When NbPdZn2 (No. 123) is calculated with r2SCAN+SOC, the volume per atom is 14.9 Å³ per atom.
When RbCsMgBrCl3 (I4mm) (+3% biaxial strain in the (001) plane) is calculated with HSE06+BSE, the Eb^exc of the direct-exciton ground state is 0.941 eV, the lowest bright exciton energy is 4.798 eV and the n at 589 nm including e–h interaction is 1.801.
We ran PET-MAD-S 1.6+D3(BJ) (machine-learned potential) on KLiAgVTe4 (No. 82) and found that its frequency of the lowest Γ-point optical mode (negative values denote imaginary frequencies) is 36.57 cm⁻¹.
When CoAgSn4 (No. 123) is calculated with DFT-HSE06, the formation enthalpy is 0.15 eV/atom.
We ran DFT-PBEsol on ordered Sc0.25Al0.75N (No. 160) (ε_biax = -0.75% in the (0001) plane) and found that its computed bandgap is 2.95 eV.
When ZrSnTe (No. 129) is calculated with DFT-r2SCAN, the lattice parameter a is 4.096 angstrom, the unit-cell edge length c is 8.784 angstrom, the density is 7.607 g/cm3 and the ⟨dNN⟩ is 3.013 angstrom. Experiment gives it a = 4.055, c = 8.711 Å and a density of 7.826 g/cm³ (tetragonal, calculated from X-ray cell).
We ran DFT (LDA) on RbKBaSrI6 (No. 146) (remark: doubtful: it relaxed to a cell whose proportions differ from the given one's by over 8%) and found that its formation enthalpy is -2.16 eV/atom.
We ran HISS on Ti2B (No. 160) and found that its density of states within about 0.2 eV of the Fermi energy is 0.415 states/eV per atom.
When MgCdZnTeSe2 (Pm) is calculated with PET-OMat-S (machine-learned potential), the formation enthalpy is -0.75 eV/atom.
We ran GFN1-xTB (tight binding) on SnSi5 (No. 156) and found that its frequency of the lowest Γ-point optical mode (negative values denote imaginary frequencies) is 51.77 cm⁻¹.
When YTiHfIr2 (No. 119) (cell parameters taken from YTiNbIr2) is calculated with r2SCAN+D3(BJ)-ATM, the density of states within about 0.2 eV of the Fermi energy is 0.777 states/eV per atom.
When Ag3VSSe3 (R3m) is calculated with DFT-r2SCAN, the hole effective mass mh* harmonically averaged over directions is 0.668 m_e.